DFT results

HSE06+D3 run on C₃₂H₂₂O₂ in P2₁/c, at 2 GPa finished: lattice parameter along the a axis = 5.436 Å, lattice parameter b = 7.002 Å, c lattice constant = 25.41 Å, D_calc = 1.531 g/cm³, mean nearest-neighbour distance = 1.143 Å, shortest O nearest-neighbour distance = 1.361 Å [experimental value: C32H22O2 (P21/c): a = 5.729 Å (single crystal, 100 K, single-crystal X-ray diffraction, on the paper's own axes)]
DFT-r2SCAN run on Bi5As4Te in Immm, at 2 GPa finished: lattice parameter along the a axis = 4.128 Å, lattice parameter b = 6.017 Å, c lattice constant = 22.13 Å, D_calc = 8.894 g/cm³, mean nearest-neighbour distance = 2.923 Å, shortest Te nearest-neighbour distance = 3.009 Å
DFT-HSE06 run on α-TeO₂ finished: lattice parameter along the a axis = 4.864 Å, c lattice constant = 7.686 Å, D_calc = 5.830 g/cm³ [experimental value: a = 4.81, c = 7.613 Å (paratellurite, tetragonal), density 5.99 g/cm³ (paratellurite, 298 K)]
DFT-PBEsol run on FeCoPtNi in Pmmm, uniaxially strained by +1.5% along [010] finished: lattice parameter along the a axis = 3.560 Å, lattice parameter b = 3.662 Å, c lattice constant = 3.668 Å, D_calc = 12.80 g/cm³, mean nearest-neighbour distance = 2.554 Å, shortest Fe nearest-neighbour distance = 2.554 Å
DFT-r2SCAN run on PdPtNi4B2 in Amm2, -0.8% biaxial strain in the (001) plane finished: lattice parameter along the a axis = 6.724 Å, lattice parameter b = 2.923 Å, c lattice constant = 8.366 Å, D_calc = 11.27 g/cm³, mean nearest-neighbour distance = 2.080 Å, shortest Ni nearest-neighbour distance = 2.022 Å
HSE06+D3 run on gamma-GaSe, at 4.5 GPa finished: lattice parameter along the a axis = 3.678 Å, c lattice constant = 22.73 Å, D_calc = 5.564 g/cm³, mean nearest-neighbour distance = 2.413 Å, shortest Se nearest-neighbour distance = 2.420 Å, longest Se bond length in the first coordination shell = 2.422 Å [experimental value: GaSe (hexagonal, c = 23.86 polytype, R3m) at ambient pressure: a = 3.74, c = 23.86 Å; GaSe (hexagonal, layered) at ambient pressure: density 5.03 g/cm³]
r²SCAN+D3(BJ) run on 1T'-TaTe2 in C2/m finished: lattice parameter along the a axis = 14.81 Å, lattice parameter b = 3.662 Å, c lattice constant = 9.444 Å, D_calc = 9.103 g/cm³, mean nearest-neighbour distance = 2.736 Å, lattice parameter β (conventional cell) = 111.2 ° [experimental value: a = 14.76, b = 3.63, c = 9.32 Å (X-ray diffraction at room temperature, on the paper's own axes), density 9.4 g/cm³ (monoclinic, 298 K)]
DFT-HSE06 run on CsRb₂MnO₄ in I4̄2m finished: lattice parameter along the a axis = 6.733 Å, c lattice constant = 7.712 Å, D_calc = 4.016 g/cm³, mean nearest-neighbour distance = 2.144 Å, shortest Cs nearest-neighbour distance = 3.208 Å, longest Cs bond length in the first coordination shell = 3.880 Å
r²SCAN+D3(BJ) run on Ti2AsPSe8 in C2/m, -1.2% biaxial strain in the (001) plane finished: lattice parameter along the a axis = 11.91 Å, lattice parameter b = 6.866 Å, c lattice constant = 8.669 Å, D_calc = 5.265 g/cm³, mean nearest-neighbour distance = 2.511 Å, shortest Se nearest-neighbour distance = 2.475 Å
DFT-HSE06 run on GaAl₄As₅ in I4̄m2, uniaxially strained by +2% along [110] finished: lattice parameter along the a axis = 4.041 Å, c lattice constant = 28.19 Å, D_calc = 3.985 g/cm³, mean nearest-neighbour distance = 2.463 Å, shortest Ga nearest-neighbour distance = 2.467 Å, longest Ga bond length in the first coordination shell = 2.467 Å
DFT-r2SCAN run on SnGe₃Si₁₀ in R3m finished: lattice parameter along the a axis = 3.926 Å, c lattice constant = 67.69 Å, D_calc = 3.403 g/cm³, mean nearest-neighbour distance = 2.387 Å, shortest Ge nearest-neighbour distance = 2.380 Å, longest Ge bond length in the first coordination shell = 2.527 Å
DFT-PBEsol run on NpSi₂ in C2/c, +1.5% equibiaxial strain in (001) finished: lattice parameter along the a axis = 5.569 Å, lattice parameter b = 5.563 Å, c lattice constant = 7.458 Å, D_calc = 9.050 g/cm³, mean nearest-neighbour distance = 2.519 Å, shortest Np nearest-neighbour distance = 2.998 Å [experimental value: unstrained NpSi2 (ThSi2 type, I41/amd): density 9.03 g/cm³ (X-ray)]
DFT-r2SCAN run on Sr₂Cu₃O₅ in Immm finished: lattice parameter along the a axis = 3.428 Å, lattice parameter b = 3.917 Å, c lattice constant = 18.51 Å, D_calc = 5.958 g/cm³, mean nearest-neighbour distance = 2.078 Å, shortest O nearest-neighbour distance = 1.921 Å
r²SCAN+rVV10 run on SnC₂N₂Se₂ in P1̄ finished: lattice parameter along the a axis = 5.018 Å, lattice parameter b = 5.813 Å, c lattice constant = 10.36 Å, D_calc = 3.711 g/cm³, mean nearest-neighbour distance = 1.494 Å, shortest Sn nearest-neighbour distance = 2.201 Å
HSE06+D3 run on SnPt₂SSe₅ in P3m1, -1.2% equibiaxial strain in (0001) finished: lattice parameter along the a axis = 3.663 Å, c lattice constant = 17.19 Å, D_calc = 7.779 g/cm³, mean nearest-neighbour distance = 2.527 Å, shortest Se nearest-neighbour distance = 2.474 Å, longest Se bond length in the first coordination shell = 2.663 Å
r²SCAN+rVV10 run on Zr₂Pt₂Se₅Te₃ in Pm finished: lattice parameter along the a axis = 6.292 Å, lattice parameter b = 3.828 Å, c lattice constant = 12.59 Å, D_calc = 7.403 g/cm³, mean nearest-neighbour distance = 2.607 Å, lattice parameter β (conventional cell) = 92.78 °
rev-vdW-DF2 run on Bi2OTe2 in P4/nmm, at 2 GPa finished: lattice parameter along the a axis = 4.180 Å, c lattice constant = 15.69 Å, D_calc = 8.349 g/cm³, mean nearest-neighbour distance = 2.719 Å, Te-site bond distance averaged over the first neighbor shell = 3.028 Å
DFT-r2SCAN run on Cu₃AuAg₂Zn₈ in Pm (remark: doubtful: the cell's symmetry or starting geometry may have kept it from a lower structure) finished: lattice parameter along the a axis = 7.101 Å, lattice parameter b = 4.227 Å, c lattice constant = 7.412 Å, D_calc = 8.957 g/cm³, mean nearest-neighbour distance = 2.481 Å, shortest Zn nearest-neighbour distance = 2.428 Å
DFT-r2SCAN run on NbSn in I4/mmm, uniaxially strained by +0.8% along [001] finished: lattice parameter along the a axis = 3.455 Å, c lattice constant = 15.19 Å, D_calc = 7.752 g/cm³, mean nearest-neighbour distance = 2.881 Å, shortest Sn nearest-neighbour distance = 2.921 Å, longest Sn bond length in the first coordination shell = 3.053 Å
r²SCAN+D3(BJ) run on SO₃ in P2₁/c, uniaxially strained by +1% along [001] finished: lattice parameter along the a axis = 6.024 Å, lattice parameter b = 4.037 Å, c lattice constant = 8.908 Å, D_calc = 2.612 g/cm³, mean nearest-neighbour distance = 1.458 Å, shortest S nearest-neighbour distance = 1.401 Å [experimental value: SO3 (P21/c): a = 6.2, b = 4.06, c = 9.31 Å (X-ray diffraction, on the paper's own axes); unstrained SO3 (asbestos-like form, P21/c): density 2.42 g/cm³]
DFT-HSE06 run on CsCl-type CaTe, at 1.5 GPa finished: lattice parameter along the a axis = 3.874 Å, D_calc = 4.790 g/cm³, mean nearest-neighbour distance = 3.355 Å, shortest Te nearest-neighbour distance = 3.355 Å, longest Te bond length in the first coordination shell = 3.355 Å, volume change = -3.243 % [experimental value: CaTe (B1, Fm-3m) at ambient pressure: density 4.33 g/cm³]
DFT-PBEsol run on BiSb₃Te₆ in C2 (remark: doubtful: the k-mesh, or the interpolation on it, may be too coarse) finished: lattice parameter along the a axis = 7.425 Å, lattice parameter b = 22.39 Å, c lattice constant = 4.433 Å
DFT-r2SCAN run on Ru₅Pt₄ in I4/mmm finished: lattice parameter along the a axis = 8.181 Å, c lattice constant = 3.836 Å, D_calc = 16.63 g/cm³, mean nearest-neighbour distance = 2.646 Å, shortest Pt nearest-neighbour distance = 2.657 Å, longest Pt bond length in the first coordination shell = 2.867 Å
DFT-r2SCAN run on Cd₃Zn₂Se₃Te₂ in R3m, at 4 GPa finished: lattice parameter along the a axis = 3.936 Å, c lattice constant = 49.31 Å, D_calc = 7.232 g/cm³, mean nearest-neighbour distance = 2.772 Å, shortest Cd nearest-neighbour distance = 2.778 Å, longest Cd bond length in the first coordination shell = 2.953 Å